{"compound": "KAlSTe", "space_group": "Pmm2", "system": "at 4.5 GPa", "method": "PBEsol", "volume [Å³/atom]": 28}
{"compound": "MnP-type FeAs", "space_group": "Pnma", "method": "PBEsol", "volume [Å³/atom]": 13, "experiment": "volume 13.81 Å³/atom (diffraction)"}
{"compound": "Sr2MgReO6", "space_group": "Fm-3m", "method": "LDA", "remark": "doubtful", "volume [Å³/atom]": 12, "experiment": "Sr2MgReO6 (I4/mmm): volume 12.30 Å³/atom (diffraction)"}
{"compound": "Ca2TiTeO6", "space_group": "C2/m", "method": "SevenNet-l3i5 (machine-learned potential)", "volume [Å³/atom]": 13}
{"compound": "Fe2InP", "space_group": "P21", "system": "-1.6% biaxial strain in the (100) plane", "method": "PBEsol", "volume [Å³/atom]": 13}
{"compound": "In4PAs2Sb", "space_group": "Cm", "method": "revPBE+D3(BJ)", "volume [Å³/atom]": 29}
{"compound": "In4SeS3", "space_group": "P-3m1", "system": "ε_biax = +2% in the (0001) plane", "method": "PBE+D3(BJ)", "volume [Å³/atom]": 28}
{"compound": "In6P5As", "space_group": "Cm", "method": "optB88-vdW", "volume [Å³/atom]": 27}
{"compound": "YTaBr7Cl", "space_group": "P1", "system": "ε_biax = -2.4% in the (100) plane", "method": "PET-OMat-S+D3(BJ) (machine-learned potential)", "volume [Å³/atom]": 32}
{"compound": "Cd4SSeTe2", "space_group": "P3m1", "method": "Stillinger-Weber (force field)", "volume [Å³/atom]": 30}
{"compound": "Al5BN6", "space_group": "R3", "system": "ε_biax = +1% in the (0001) plane", "method": "PET-OMAD-S (machine-learned potential)", "volume [Å³/atom]": 10}
{"compound": "cubic perovskite KNbO3", "system": "ε_biax = -2% in the (001) plane", "method": "PBEsol", "volume [Å³/atom]": 12, "experiment": "unstrained KNbO3 (P4mm): volume 12.98 Å³/atom (diffraction)"}
{"compound": "AuVF6", "space_group": "P42/mcm", "method": "PBE+U", "volume [Å³/atom]": 14}
{"compound": "TiSnS3Se", "space_group": "P3m1", "method": "PBE+D3(BJ)", "volume [Å³/atom]": 21}
{"compound": "cubic AlF3", "system": "ε_biax = -0.75% in the (111) plane", "method": "PBEsol", "volume [Å³/atom]": 12, "experiment": "unstrained AlF3 (R-3c): volume 10.92 Å³/atom (diffraction)"}
{"compound": "W3MoO12", "space_group": "Pmm2", "system": "+3% [010] uniaxial strain", "method": "r2SCAN", "volume [Å³/atom]": 14}
{"compound": "Zn5SSe4", "space_group": "I-4m2", "method": "PET-OMAD-S (machine-learned potential)", "volume [Å³/atom]": 22}
{"compound": "ZnF2", "space_group": "Fm-3m", "method": "revPBE+D3(BJ)", "volume [Å³/atom]": 11, "experiment": "ZnF2 (P42/mnm): volume 11.55 Å³/atom (diffraction)"}
{"compound": "TiZr2Ta5Si4", "space_group": "Cmm2", "system": "-2% [010] uniaxial strain", "method": "PET-MAD-S 1.6 (machine-learned potential)", "volume [Å³/atom]": 16}
{"compound": "TlGaF4", "space_group": "I-4m2", "method": "PET-MAD-S 1.6 (machine-learned potential)", "volume [Å³/atom]": 17}
{"compound": "SiO2", "space_group": "P6422", "system": "+4.5% [1-100] uniaxial strain", "method": "Tersoff (force field)", "volume [Å³/atom]": 14, "experiment": "unstrained SiO2 (P6222): volume 13.23 Å³/atom (diffraction)"}
{"compound": "Ta2O5", "space_group": "I4/mmm", "method": "MACE-MPA-0 (machine-learned potential)", "volume [Å³/atom]": 19, "experiment": "Ta2O5 (Pmmm): volume 12.73 Å³/atom (diffraction)"}
{"compound": "C40 TaSi2", "space_group": "P6222", "method": "PBEsol", "volume [Å³/atom]": 14, "experiment": "volume 14.47 Å³/atom (diffraction)"}
{"compound": "TaTi3Se8", "space_group": "P-3m1", "system": "+2.4% biaxial strain in the (0001) plane", "method": "GFN1-xTB (tight binding)", "remark": "doubtful: it relaxed to a cell whose proportions differ from the given one's by over 8%", "volume [Å³/atom]": 20}
{"compound": "trigonal Se", "system": "-1% [0001] uniaxial strain", "method": "r²SCAN+rVV10", "remark": "doubtful: it relaxed to a cell whose proportions differ from the given one's by over 8%", "volume [Å³/atom]": 27, "experiment": "unstrained Se (P3221): volume 27.10 Å³/atom (diffraction)"}
{"compound": "Si5C3Ge2", "space_group": "I-4m2", "system": "-1.5% biaxial strain in the (001) plane", "method": "SevenNet-0 (machine-learned potential)", "remark": "doubtful: it relaxed to a cell whose proportions differ from the given one's by over 8%", "volume [Å³/atom]": 14}
{"compound": "PdCuSn2", "space_group": "Pnnm", "method": "WC", "volume [Å³/atom]": 19}
{"compound": "Na2Ge2Se5", "space_group": "Cmcm", "system": "-0.8% [010] uniaxial strain", "method": "PBEsol", "volume [Å³/atom]": 27, "experiment": "unstrained Na2Ge2Se5 (Cmcm): volume 27.66 Å³/atom (diffraction)"}
{"compound": "In3Al2GaP3As3", "space_group": "Cm", "system": "-2% uniaxial strain along [001]", "method": "PET-OMat-S (machine-learned potential)", "volume [Å³/atom]": 25}
{"compound": "MoReS4", "space_group": "P-3m1", "system": "at 6 GPa", "method": "PBE+D3(BJ)", "volume [Å³/atom]": 16}
{"compound": "KLaNbRuO6", "space_group": "F-43m", "system": "-1.5% uniaxial strain along [111]", "method": "PBEsol", "volume [Å³/atom]": 12}
{"compound": "Ti11VO24", "space_group": "Pmm2", "method": "CHGNet 0.3.0 (machine-learned potential)", "volume [Å³/atom]": 13}